Relaxed structures from a DFT study of interstitial O in CdS (F-43m)

They can include metastable forms and reference structures, such as a clean host or a free molecule. Learned potentials proposed many of the starting structures, and made any amorphous part.

A periodic cell (Cd27OS27), relaxed in r2SCAN with forces of up to 0.52 eV/Å left:
55
Lattice="-8.8163 0 8.8163 0 8.8163 8.8163 -8.8163 8.8163 0" pbc="T T T"
Cd -2.993 5.876 2.92
Cd -5.898 8.801 2.915
Cd -11.748 8.796 2.983
Cd -8.871 11.741 3.015
S -4.452 4.398 4.398
S -7.364 7.313 4.382
S -10.329 10.26 4.48
Cd -3.011 2.949 5.901
Cd -5.92 5.865 5.881
Cd -0.067 5.88 5.884
Cd -8.823 8.763 5.878
Cd -2.972 8.805 5.89
Cd -5.885 11.704 5.879
Cd -6.21 0.282 6.122
S -10.275 7.27 7.337
S -7.347 10.221 7.346
S -7.386 4.394 7.364
S -4.435 7.315 7.353
S -13.296 10.385 7.44
S -10.314 13.192 7.353
Cd -11.825 8.762 8.696
Cd -2.964 5.853 8.809
Cd -5.898 8.771 8.846
Cd -8.827 11.711 8.79
Cd -5.938 3.009 8.916
Cd -8.843 5.849 8.866
Cd -2.962 11.71 8.862
Cd -8.903 17.628 8.905
S -13.256 7.331 10.244
S -10.319 10.207 10.198
S -7.319 13.207 10.182
S -10.316 4.37 10.322
S -7.362 7.299 10.321
S -4.417 10.224 10.318
S -16.221 10.29 10.332
S -13.216 13.22 10.333
S -10.327 16.11 10.325
Cd -8.89 8.783 11.718
Cd -11.75 11.667 11.7
Cd -5.894 11.775 11.699
Cd -8.766 14.642 11.69
Cd -14.747 14.633 11.796
S -7.403 10.287 13.137
S -10.173 13.064 13.12
S -10.338 7.33 13.216
S -13.237 10.25 13.206
S -12.961 15.831 13.169
S -16.201 13.196 13.288
O -13.566 16.405 14.554
Cd -8.805 11.695 14.72
Cd -11.526 14.416 14.737
S -13.2 13.15 16.149
S -10.313 10.259 16.181
S -16.312 16.16 16.232
Cd -14.664 14.729 17.494

A periodic cell (Cd27OS27, charge +1, atomic moments summing to 0.7 μB), relaxed in r2SCAN with forces of up to 0.51 eV/Å left:
55
Lattice="-8.8163 0 8.8163 0 8.8163 8.8163 -8.8163 8.8163 0" pbc="T T T"
Cd -2.959 2.96 0.017
Cd -5.872 5.88 0.032
Cd -8.857 8.817 0.096
Cd -2.87 0.134 2.756
Cd -8.759 5.838 2.947
Cd -5.895 2.97 2.968
Cd -2.949 5.87 2.987
Cd -5.886 8.798 2.979
Cd -8.87 11.72 2.983
S -4.424 4.393 4.441
S -7.347 7.309 4.437
S -10.342 10.234 4.443
Cd -2.967 2.944 5.896
Cd -5.888 5.859 5.918
Cd -8.825 8.784 5.878
Cd -2.929 8.806 5.925
Cd -5.876 11.711 5.89
Cd -8.842 14.697 5.918
Cd -8.812 2.923 5.958
Cd -11.587 5.657 5.987
Cd -6.184 0.227 6.166
S -7.371 10.254 7.34
S -7.339 4.387 7.413
S -10.309 7.326 7.356
S -4.404 7.315 7.373
S -13.217 10.265 7.392
S -10.294 13.183 7.362
Cd -8.854 5.866 8.84
Cd -5.888 8.804 8.784
Cd -8.826 11.724 8.823
Cd -11.749 14.673 8.81
Cd -11.778 8.771 8.863
Cd -14.692 11.735 8.872
S -10.303 4.391 10.327
S -13.237 7.316 10.332
S -7.376 7.365 10.284
S -10.284 10.238 10.286
S -16.171 10.276 10.345
S -4.476 10.309 10.265
S -13.186 13.186 10.331
S -7.343 13.186 10.267
S -10.284 16.093 10.325
Cd -6.15 5.633 11.556
Cd -8.845 8.804 11.804
Cd -11.735 11.677 11.792
S -12.859 15.843 12.963
S -7.388 10.312 13.225
S -10.207 13.127 13.201
S -10.293 7.327 13.264
S -13.218 10.244 13.26
S -16.212 13.17 13.283
O -14.229 16.2 13.634
S -10.295 10.268 16.226
S -13.257 13.208 16.17
S -16.247 16.13 16.276

A periodic cell (Cd27OS27, charge +1, atomic moments summing to 0.7 μB), relaxed in r2SCAN with forces of up to 0.65 eV/Å left:
55
Lattice="-8.8163 0 8.8163 0 8.8163 8.8163 -8.8163 8.8163 0" pbc="T T T"
Cd -2.98 2.946 0.035
Cd -5.9 5.835 0.087
Cd -2.741 0.124 2.673
Cd -5.903 2.886 3.031
Cd -8.767 5.809 2.977
Cd -2.972 5.839 2.996
Cd -5.902 8.788 2.972
Cd -8.836 11.736 2.987
S -7.352 7.299 4.442
S -10.316 10.219 4.428
S -4.432 4.36 4.459
Cd -5.898 5.843 5.92
Cd -8.82 8.773 5.893
Cd -2.949 8.785 5.919
Cd -11.791 11.707 5.893
Cd -5.879 11.703 5.891
Cd -8.849 14.655 5.885
Cd -8.911 2.988 5.96
Cd -11.704 5.779 6.019
Cd -6.199 0.246 6.251
S -7.356 10.24 7.349
S -10.274 13.135 7.337
S -7.375 4.394 7.413
S -10.31 7.343 7.389
S -4.411 7.293 7.377
S -13.204 10.268 7.446
Cd -5.885 8.784 8.803
Cd -8.816 11.705 8.836
Cd -11.743 14.625 8.771
Cd -8.844 17.614 8.847
Cd -8.866 5.866 8.865
Cd -11.768 8.774 8.916
Cd -14.737 11.727 8.856
S -10.312 4.373 10.338
S -13.249 7.297 10.343
S -7.375 7.351 10.303
S -16.196 10.249 10.329
S -10.254 10.223 10.325
S -4.464 10.267 10.299
S -13.157 13.116 10.274
S -7.344 13.132 10.325
S -10.239 16.037 10.265
Cd -6.036 5.644 11.5
Cd -8.818 8.787 11.849
Cd -11.727 11.659 11.802
S -12.925 15.845 12.875
S -16.144 13.203 13.246
S -10.323 13.212 13.23
S -10.309 7.301 13.265
S -13.232 10.229 13.255
S -7.458 10.336 13.313
O -13.985 16.894 13.345
S -10.329 10.259 16.225
S -13.278 13.198 16.196
S -16.225 16.068 16.252
